## fluorite-type SrCl2 [Fm-3m]
PBE+D3 results
mean atomic volume: 28.1 Å³/atom
measured: volume 28.30 Å³/atom (diffraction)

## trigonal Mn$_2$ZnAs$_2$ [P$\bar{3}$m1, #164]
PBE results
mean atomic volume: 18.2 Å³/atom
measured: volume 19.13 Å³/atom (diffraction)

## CdI2-type titanium dichloride
PBE0 results
mean atomic volume: 26.6 Å³/atom

## monoclinic molybdenum dioxide
PBE+D3 results
mean atomic volume: 11.0 Å³/atom
measured: volume 10.96 Å³/atom (diffraction)

## BiO(IO3) [Pca21]
MS2 results
mean atomic volume: 14.8 Å³/atom
measured: volume 14.96 Å³/atom (296 K, diffraction)

## A15 Zr$_3$Au
PET-OMat (a learned potential that was trained on PBE), at its own relaxed structure and not DFT's results
mean atomic volume: 21.2 Å³/atom
measured: volume 20.64 Å³/atom (diffraction)

## orthorhombic lanthanum sulfide [Pnma, #62]
HSEsol results
mean atomic volume: 24.3 Å³/atom
measured: volume 25.78 Å³/atom (diffraction)

## CrB-type yttrium monosilicide [Cmcm, #63]
revPBE results
mean atomic volume: 22.0 Å³/atom